r2SCAN gives the rubidium sodium beryllium fluoride RbNaBeF₄ in P3 an energy of formation of -3.3 eV per atom.
r2SCAN predicts that the yttrium zinc nitride Y₂Zn₃N₄ in P3m1 has a density of 6.19 g/cm³ and a cohesive energy of 4.45 eV/atom.
r2SCAN+U gives the rubidium nickel gold fluoride Rb₃Ni₂AuF₉ in P4/mmm a density of 5.43 g/cm³ and an energy above competing phases of 61 meV/atom.
r2SCAN+U gives rhombohedral lanthanum cobalt manganese oxide a largest atomic moment of 2.76 μB, a magnetisation of 0.59 T and a lead of parallel spins over the best other order of 11 meV per magnetic atom. When La2CoMnO6 (P21/c) is measured, the saturation moment per atom is 0.568 μB (powder, 5 K, vibrating-sample magnetometry at 5 T).
PBE predicts that the Ti-Nb-Sn compound Ti₃Nb₃Sn₂ in R32 has a net moment of 0.1 μB per atom.
r2SCAN gives GdCmO₃ in P-3m1 a volume of 15 Å³ per atom.
PBEsol+DMFT at 600 K, paramagnetic gives Li2CoCl4 in Cmmm (double counting: following, kelvin: 600) a gap of the paramagnet by DMFT of 4.5 eV, a paramagnet's largest lasting local moment along one axis by DMFT of 2.9 μB and a largest instantaneous local moment along one axis by DMFT of 2.93 μB.
r2SCAN gives the barium yttrium iron oxide BaYFe₂O₆ in Pc a density of 6.08 g/cm³, an energy above competing phases of 67 meV/atom and a cohesive energy of 5.72 eV/atom.
PBE predicts that the praseodymium rhenium boride PrRe₄B₄ in P4₂/n has an energy of formation of -0.3 eV per atom.
r2SCAN predicts that Li₄O₅Te in P-1 has a density of 4.29 g/cm³ and a cohesive energy of 4.19 eV/atom.
r2SCAN+rVV10 gives BiBrGd₄O₄ in Cmmm a net moment of 0.0 μB per atom.
r2SCAN+U gives Fe2VO4 in Imma a largest atomic moment of 3.71 μB, a magnetisation of 0.15 T and a lead of parallel spins over the best other order of -143 meV per magnetic atom. Experimentally, Fe2VO4 (spinel, Fd-3m) has a saturation moment per atom of 0.103 μB (4.2 K, at 11 kG, vibrating coil magnetometer).
r2SCAN+U gives the lithium cobalt oxide LiCo₆O₇ in P1 a volume of 12 Å³ per atom.
the learned potential PET-OMat (on structures that it relaxed and DFT didn't) gives the lithium titanium fluoride Li₃Ti₄F₁₈ in R-3 (ion: Li, by: vacancy) a migration barrier for Li by vacancies, by a learned potential of 0.81 eV and a migration barrier for Li by vacancies in all three directions, by a learned potential of 0.91 eV.
r2SCAN+rVV10 predicts that NaLuSi2O4(OH)4 in I-4 has an energy of formation of -2.4 eV per atom.
r2SCAN+U gives CsMoO₈P₂ in P2₁/c an energy of formation of -2.4 eV per atom.
r2SCAN predicts that the potassium strontium niobium oxide KSr₂Nb₃O₁₀ in Amm2 has an energy of formation of -3.1 eV per atom.
r2SCANh gives cadmium metaborate (CdB₂O₄) in Pca2₁ a calculated band gap of 4.9 eV.
a fit to the RPA's screening (on r2SCAN's bands) gives the calcium indium phosphide CaIn₂P₂ in P6₃/mmc an inverse range of the screening of 1.22 Å⁻¹.
HSE06 gives the rubidium mercury fluoride Rb₂HgF₄ in I4/mmm a calculated least direct gap of 5.22 eV.
PBE gives Pa2RuSb4 in P-4m2 a calculated band gap of 0.0 eV.
r2SCAN predicts that the sodium ruthenium oxide Na₆Ru₃O₁₀ in C2 has an energy of formation of -1.5 eV per atom.
r2SCAN predicts that GaVO3 in R-3 has a largest atomic moment of 1.52 μB, a magnetisation of 0.47 T and a lead of parallel spins over the best other order of 0.6 meV per magnetic atom.
r2SCAN predicts that Ti2CuAl5 in P4/mmm has an energy of formation of -0.4 eV per atom.
r2SCAN+rVV10 predicts that BaO₆Te₂ in Cmcm has a volume of 14 Å³ per atom.
r2SCAN+rVV10 gives InF3 in R-3c an energy of formation of -2.8 eV per atom. As measured, it has a formation enthalpy of -1189 kJ/mol.
r2SCAN predicts that PrMn2As3O12 in P3 (remark: 4f moments left out; the magnetic order is undecided) has a largest atomic moment of 4.14 μB, a magnetisation of 0.12 T and a lead of parallel spins over the best other order of -24 meV per magnetic atom.
r2SCAN gives the V-Fe-Co compound VFe₂Co in F-43m a volume of 12 Å³ per atom.
vdW-DF-cx gives the lanthanum rhodium iodide LaRhI in P-3m1 an energy of formation of -1.1 eV per atom.
r2SCAN+rVV10 gives LiAgFe2Te4 in P222 a calculated band gap of 0.5 eV.
r2SCAN gives the thorium magnesium carbide ThMg₂C₂ in P-3m1 a volume of 16 Å³ per atom.
r2SCAN gives BeN₃PZn in Cc a volume of 9 Å³ per atom.